As measured, Bi2PbTe4 (R-3m) has a formation enthalpy of -150 kJ/mol. Within SCAN, Bi2PbTe4 [I-4m2] (remark: doubtful: it includes the strain energy of another functional's geometry) is found to have an energy of formation of -0.11 eV/atom.
Within DFT (PBE), PtRuHfSi2 [I-4m2] (remark: doubtful: it includes the strain energy of another functional's geometry) is found to have an energy of formation of -0.77 eV/atom.
Within MACE-MPA-0 (machine-learned potential), TiSiC2 [P-4m2] is found to have an energy of formation of 0.00 eV/atom.
LiNaB2Cl8 [Amm2] was studied in DFT (PBEsol), where its energy of formation equals -1.25 eV/atom.
When SnZnCu2S4 (I-4) is measured, the formation enthalpy is -467.6 kJ/mol. Within DFT-LDA, wurtzstannite SnZnCu2S4 is found to have an energy of formation of -0.59 eV/atom.
Within PET-MAD-S 1.6 (machine-learned potential), WPF [P-6m2] (remark: doubtful: it includes the strain energy of another functional's geometry) is found to have an energy of formation of -0.51 eV/atom.
Mn2K3Cl7 [I4/mmm] was studied in DFT (r2SCAN) (remark: doubtful: it includes the strain energy of another functional's geometry), where its energy of formation equals -1.93 eV/atom.
Zr2Ti2Hf3Si5 [C2] was studied in PET-OMat-S (machine-learned potential), where its energy of formation equals -0.42 eV/atom.